Calculated properties

Within r2SCAN meta-GGA, AlPdTi$_{6}$ [C2/m] is found to have a stiffness coefficient c$_{46}$ of -11.9 GPa.
Within r2SCAN meta-GGA, MnU$_{2}$C$_{3}$ [Immm] is found to have an E$_{F}$-referenced center of mass of the occupied C 2p partial DOS of -2.75 eV.
Sc3RhIn3Ge2 [P-62m] was studied in r2SCAN meta-GGA, where its electric field gradient V$_{zz}$ at In equals -13.7 ×10²¹ V/m², its asymmetry parameter η of the In EFG tensor equals 0.42, its abs(C$_{Q}$) for In equals 256 MHz, its maximum indium nuclear quadrupole resonance (NQR) frequency equals 42.1 MHz, its electric field gradient V$_{zz}$ at Ge equals -7.14 ×10²¹ V/m² and its asymmetry parameter η of the Ge EFG tensor equals 0.00.
Within r2SCAN+rVV10 shifted to the HSE06 gap, Pd$_{3}$P$_{2}$Se$_{6}$S$_{2}$ [P$\bar{3}$m1] is found to have a calculated absorption edge offset above E$_{g}$ of 0.22 eV, a direct absorption edge (α = 10 μm⁻¹) of 2.76 eV, an optical absorption coefficient for vertical transitions at a wavelength of 589 nm of 0.00 per μm and a η$_{max}$ of an ideal 0.5 μm thick solar cell (direct transitions only) of 14.8 %.
Within r2SCAN meta-GGA, Cu$_{4}$Si [Imma] is found to have an average Cu Bader charge of -0.01 e and an average Si Bader charge of 0.03 e.
Within r2SCAN meta-GGA, BiPt$_{2}$ [C2/m] is found to have an imaginary part of the interband dielectric function at 3 eV of 11 and an imaginary part of the interband dielectric function at 5 eV of 7.5.
Measurements on Li4P2O7 (P21/c) find a volume of 10.96 Å³/atom (diffraction). Within r2SCAN meta-GGA, lithium diphosphate [P2$_{1}$/c] is found to have a volume of 10.9 Å3/atom.
SmPrCe$_{2}$N$_{4}$ [P2/m] was studied in r2SCAN meta-GGA, where its total magnetic moment without the 4f contributions of Pr and Sm equals 0.00 μB per formula unit.
Ni3In2Se2 [R-3m] was studied in r2SCAN meta-GGA (remark: metallic, and in good metals electrons carry most of the heat), where its electronic heat conductivity λ$_{e}$ at 300 K by the Wiedemann–Franz–Lorenz law equals 20 W/(m K), its B/G equals 2.31, its longitudinal speed of sound equals 4.03 km s⁻¹, its shear wave velocity equals 2.11 km s⁻¹, its Debye sound velocity v$_{D}$ equals 2.36 km s⁻¹, its Debye temp. equals 273 K and its κ$_{min}$ equals 0.69 W/(m K).
Within r2SCAN meta-GGA, Co$_{5}$Fe [Cmmm] is found to have a real part of the dielectric function at 633 nm of -8.0 and an imaginary relative permittivity (2nk) at 633 nm of 24.
Within r2SCAN meta-GGA, Rb2VOF5 [I4mm] is found to have a stiffness coefficient c$_{11}$ of 32.5 GPa, a stiffness coefficient c$_{12}$ of 13.8 GPa, a stiffness coefficient c$_{13}$ of 14.8 GPa, a stiffness coefficient c$_{33}$ of 28.5 GPa, a stiffness coefficient c$_{44}$ of 8.5 GPa and a stiffness coefficient c$_{66}$ of 7.1 GPa.
Within r2SCAN meta-GGA, Cu$_{4}$Ru$_{2}$La$_{3}$ [C2/m] is found to have a plasma frequency ω$_{p}$ of 2.84 eV, an RMS Fermi velocity of 3.42 ×10⁵ m/s, a λ × ρ$_{0}$ of 22.1 ×10⁻¹⁶ Ω m², a lowest plasma frequency ω$_{p}$ of 2.16 eV, a largest principal plasma frequency of 3.52 eV and a product of resistivity and electron mean free path along the most favourable axis of 15.1 ×10⁻¹⁶ Ω m².
LiCr2F6 [Pc] was studied in r2SCAN+U, where its volume equals 11.3 Å3/atom.
Within r2SCAN shifted to the HSE06 gap, CsSmO2 [P63/mmc] is found to have a n$_{∞}$ of 1.93, a high-frequency relative permittivity of 3.72, a refractive index at a wavelength of 589 nm of 1.97, a Δn (long-wavelength limit) of 0.056, a birefringence value (Δn) at λ = 589 nm of 0.058 and an Abbe number of 35.
C$_{10}$H$_{10}$BaO$_{8}$S$_{2}$ [C2/c] was studied in r2SCAN+rVV10 shifted to the HSE06 gap, where its direct absorption edge (α = 1 μm⁻¹) equals 3.79 eV, its calculated absorption edge offset above E$_{g}$ equals 0.00 eV, its direct absorption edge (α = 10 μm⁻¹) equals 3.79 eV, its optical absorption coefficient for vertical transitions at a wavelength of 589 nm equals 0.00 per μm and its η$_{max}$ of an ideal 0.5 μm thick solar cell (direct transitions only) equals 0.3 %.
Within r2SCAN meta-GGA, CoRbH$_{4}$ [C2/m] is found to have an electric field gradient V$_{zz}$ at Rb of 3.81 ×10²¹ V/m², an asymmetry parameter η of the Rb EFG tensor of 0.58, an abs(C$_{Q}$) for Rb of 12.3 MHz, a maximum rubidium nuclear quadrupole resonance (NQR) frequency of 6.48 MHz, an electric field gradient V$_{zz}$ at Co of 9.95 ×10²¹ V/m² and an asymmetry parameter η of the Co EFG tensor of 0.09.
YZnF6 [Fm-3m] was studied in r2SCAN meta-GGA, where its magnetic moment per atom equals 0.12 μ_B/atom.
Co$_{4}$ZrGe$_{2}$ [P4$_{2}$/mnm] was studied in r2SCAN meta-GGA, where its d$_{NN}$(Co–Ge) equals 2.36 Å and its d$_{NN}$(Zr–Ge) equals 2.84 Å.
Rh$_{2}$PtK$_{2}$Se$_{6}$ [C2/m] was studied in r2SCAN+rVV10, where its volume equals 24.4 Å3/atom.
NpAg$_{2}$CaCl$_{8}$ [P2/m] was studied in r2SCAN+rVV10, where its volume equals 26.5 Å3/atom.
Sn$_{6}$Mn$_{6}$Mg [P6/mmm] was studied in r2SCAN meta-GGA, where its volume equals 19.1 Å3/atom.
Zn$_{2}$Pd$_{5}$Mn [I4/mmm] was studied in r2SCAN meta-GGA, where its ΔH$_{f}$ equals -0.51 eV per atom.
In$_{3}$Co$_{2}$Hf$_{3}$ [P$\bar{6}$2m] was studied in r2SCAN meta-GGA, where its density of states at the Fermi energy equals 0.47 per eV per atom.
SeIBr [Cm] was studied in r2SCAN+rVV10, where its calculated smallest direct gap equals 0.98 eV and its calculated E$_{g}$^SOC equals 0.95 eV.